1. MgCuGa5 (P4/mmm): DFT (r2SCAN) interband contribution to ε2 at 0.5 eV 133, interband contribution to ε2 at 0.75 eV 84, interband contribution to ε2 at 1 eV 51, interband contribution to ε2 at 1.25 eV 39, interband contribution to ε2 at 1.5 eV 33, interband contribution to ε2 at 2 eV 26
2. NaAuUTe3 (Cmcm): r²SCAN+rVV10 magnetic moment 0.00 μB/atom
3. Mn₂SiF₈ (C2/m, no. 12): r²SCAN+U shifted to the HSE06 gap index of refraction along b at a wavelength of 589 nm 1.47, n(589 nm) at 40° from the a axis 1.49, refractive index at 589 nm at 23° to the c axis 1.49
4. MnCN2 (R-3m): hybrid DFT (HSE06) calculated energy band gap 3.33 eV [measured: band gap 3.4 eV (powder, 295 K, N K-edge X-ray emission and absorption)]
5. Zr3Al3C (Fd-3m): DFT (r2SCAN) number of 4d electrons per zirconium atom in filled states 3.0, occupied Zr 4d band centre relative to EF -2.00 eV, number of 3p electrons per aluminum atom in filled states 2.3, number of 2p electrons per carbon atom in filled states 3.2, occupied C 2p band centre relative to EF -2.88 eV
6. PtAuZn (P2/m): DFT (r2SCAN) NN Pt–Zn separation 2.59 angstrom, shortest Au–Au bond length 2.75 angstrom
7. Ir₄Sr₃Si₄ (I4̄3m, no. 217), Ir-193 Moessbauer spectrometry: DFT (r2SCAN) Ir Mössbauer isomer shift with respect to iridium metal 0.32 mm/s
8. Fe₄P₃ (C2/m, no. 12): DFT (r2SCAN) (remark: metallic, and in good metals electrons carry most of the heat) bulk-to-shear modulus ratio 1.69, longitudinal wave velocity 6.84 km s⁻¹, transverse elastic wave velocity vt 3.94 km s⁻¹, average speed of sound 4.37 km s⁻¹, Debye temperature 574 K, minimum lattice thermal conductivity κ_min 1.6 W m⁻¹ K⁻¹
9. Nb3CuC (Cmcm): DFT (r2SCAN) free-carrier plasma energy without interband screening 3.17 eV, smallest eigenvalue of the unscreened plasma frequency tensor 2.27 eV, position of the lowest plasmon resonance 19.79 eV, percentage of solar radiation absorbed by an opaque slab 43 %, light transmittance τv of a 10 nm layer 21 %, hyperbolic bandwidth 0.00 eV
10. C3H3N3O2 (P21/c): r²SCAN+rVV10 electron effective mass along b 1.7 mₑ, electron effective mass m* along a direction tilted 8° from the reciprocal axis a* 3.8 mₑ, electron effective mass in a direction tilted 8 degrees from the c axis 15 mₑ
11. LaGdCu2O4 (P-3m1): DFT (r2SCAN) energy above the ground-state hull 39 meV per atom, cohesive energy per atom 5.87 eV/atom, ρ_calc 5.93 g/cc
12. La2Se2S (Ibam): r²SCAN+rVV10 mh* (∥ c) 0.29 mₑ, hole effective mass along a 13 mₑ